formula	symmetry	case	functional	remark	result	experiment
HfZrSn2S8	P3m1	-	GLLB-SC	-	direction-averaged hole mass mh (harmonic mean) 0.921 m_e	-
KH2PO3Te	Cm, #8	-	LDA	doubtful	direction-averaged hole mass mh (harmonic mean) 1.604 m_e	-
Zn4SeTe3	Pmm2, #25	-	HSE06@PBE	-	calculated smallest valence-to-conduction band gap at the same k-point 1.966 eV	-
Na2TaNbO6	Amm2, #38	-	LDA	-	me* 2.03 m_e	-
CaZn2Sb2	P-3m1, #164	-	r2SCAN+D4	doubtful: the gap is so narrow that the bands may be crossed or inverted	calculated E_gap 0.1 eV	band gap = 0.26 eV (polycrystal, thermal gap from the Seebeck maximum)
InAlSb2	P-4m2, #115	-	GGA-PBEsol	-	mean atomic volume 32 Å³/atom	-
K2BiSbF12	Cmmm	+3% uniaxial strain along [100]	GGA-PBEsol	-	largest K–ligand distance in the first coordination shell 2.688 Å	-
Ru5Cu3	Im-3m, #229	at 8 GPa	SevenNet-0 (machine-learned potential)	-	mean atomic volume 13 Å³/atom	-
TiNiSi	P-62m, #189	-	SevenNet-0 (machine-learned potential)	-	Voigt–Reuss–Hill shear modulus 38.98 GPa; E_VRH 108.7 GPa; elastic constant C11 218.5 GPa; elastic constant C12 142.0 GPa; elastic constant C13 157.6 GPa; elastic constant C33 188.4 GPa	-
Mn2FeNi3	Pmmm	-	LAK	-	net magnetic moment μ 2.0 μB/atom	-
GeC	P3m1, #156	-4.5% biaxial strain in the (0001) plane	GFN1-xTB (tight binding)	without LO-TO splitting	highest optical phonon frequency at Γ 718 cm^-1	-
LiHTa2O6	R3, #146	-	optB88-vdW	-	calculated smallest valence-to-conduction band gap at the same k-point 3.565 eV	-
Ba2LaSbO6	R-3, #148	-2% biaxial strain in the (0001) plane	GGA-PBE	-	strain energy 7.711 meV atom⁻¹; ⟨σ∥⟩ (tension positive) -3.649 GPa	-
W2S3Se	Pmm2, #25	-	r2SCAN+rVV10	doubtful: it includes the strain energy of another functional's geometry	ΔHf -0.9 eV/atom	-
NiZnSn2	P-3m1	at 2.5 GPa	GGA-PBEsol	-	dilatation ΔV/V -2.639 %	-
AlBNP	P3m1, #156	-	SCAN	-	mean atomic volume 11 Å³/atom	-
CoSn	Pm-3m, #221	-	WC	-	mean atomic volume 15 Å³/atom	-
K5Cl4I	R-3m, #166	at 2 GPa	GGA-PBEsol	-	static relative permittivity 5	-
Ge5Si11	Pm, #6	-	GFN1-xTB (tight binding)	-	calculated smallest valence-to-conduction band gap at the same k-point 0.417 eV	-
AuLi4	R-3m, #166	-	PET-OMAD-S (machine-learned potential)	-	elastic constant C11 40.14 GPa; elastic constant C12 32.19 GPa; elastic constant C13 11.24 GPa; elastic constant C33 47.35 GPa; elastic constant C44 2.16 GPa	-
Al6N3PAs2	Cm, #8	-1.5% uniaxial strain along [001]	GGA-PBEsol	-	cell parameter a 13.25 Å; b-axis length 3.514 Å; lattice parameter c 8.095 Å; ρ_calc 3.513 g/cc; average nearest-neighbor distance ⟨dNN⟩ 2.032 Å; shortest center-to-vertex distance in the N coordination polyhedron 1.883 Å	-
RbCuAlN2	P-4m2, #115	-	MACE-MPA-0 (machine-learned potential)	-	ΔHf -0.2 eV/atom	-
Ag4InGe	P-6m2, #187	-	BLYP	doubtful: it includes the strain energy of another functional's geometry	ΔHf 0.2 eV/atom	-
MgSnN2	P3m1, #156	-0.8% biaxial strain in the (11-20) plane	WC	-	strain energy 1.153 meV atom⁻¹; ⟨σ∥⟩ (tension positive) -1.612 GPa	-